Computed values

| Formula | Symmetry | Case | Theory | Remark | Result | measured |
|---|---|---|---|---|---|---|
| Zn2As2O7 | C2/m, No. 12 | +2% biaxial strain in the (010) plane, other dimensions held | PET-OMat-S (machine-learned potential) | - | strain-induced change in total energy 7.289 meV/atom; average of the two in-plane principal stresses (tension taken as positive) 4.423 GPa | - |
| Ca2Pb | Fm-3m, No. 225 | - | r2SCAN+D3(BJ) | - | computed band-gap energy 0.91 eV | Ca2Pb (PbCl2 type, Pnma): band gap 0.46 eV |
| Ni2SeO | P4/mmm, No. 123 | at 7.5 GPa | PBEsol | - | (V − V_0)/V_0 -4.370 % | - |
| Fe2RuNi | P2/m, No. 10 | - | SevenNet-l3i5 (machine-learned potential) | - | formation enthalpy 0.07 eV atom⁻¹ | - |
| δ1-MoN | - | - | PBEsol | - | cell volume per atom 9.9 Å³/atom | MoN (P63mc): volume 10.01 Å³/atom (diffraction) |
| Zn6MoWN8 | Pm, No. 6 | +1.5% biaxial strain in the (010) plane | PBEsol | - | direction-averaged hole mass m_h (harmonic mean) 1.427 mₑ; strain-induced change in total energy 4.149 meV/atom; average of the two in-plane principal stresses (tension taken as positive) 3.791 GPa | - |
| ZnH2O2 | - | sheet | PBEsol | - | computed band-gap energy 2.24 eV | - |
| LiAuSb | P4/nmm, No. 129 | - | r2SCAN | - | cell volume per atom 22.4 Å³/atom | - |
| InNaO | P4/mmm | - | PBEsol | - | cell volume per atom 16.6 Å³/atom | - |
| Cd3PbSe4 | Amm2 | - | AM05 | - | lowest optical phonon frequency at Γ (imaginary shown as negative) 17.15 cm⁻¹ | - |
| ZrNbO4 | P21/m, No. 11 | - | PBEsol | - | formation enthalpy -2.98 eV atom⁻¹ | - |
| InSbNP | P3m1, No. 156 | - | PBE+D3(BJ) | doubtful: the gap is so narrow that the bands may be inverted | m_e* 0.07 mₑ | - |
| Ca2SbPO6 | Fm-3m | - | MACE-MPA-0 (machine-learned potential) | - | cell volume per atom 12.4 Å³/atom | - |
| ordered Cd0.75Zn0.25Se | P21, No. 4 | +1% uniaxial strain along [001] | r2SCAN | - | cell volume per atom 27.3 Å³/atom | - |
| MgGeO3 | C2/m, No. 12 | +3% biaxial strain in the (001) plane, other dimensions held | HSE06@PBE | - | computed band-gap energy 4.10 eV | unstrained MgGeO3 (Pbca): optical gap 5.68 eV (polycrystal, 295 K, diffuse reflectance) |
| schuetteite (Hg3SO6) | P3121, No. 152 | +2.4% biaxial strain in the (0001) plane | r2SCAN+rVV10 | - | computed band-gap energy 0.68 eV | - |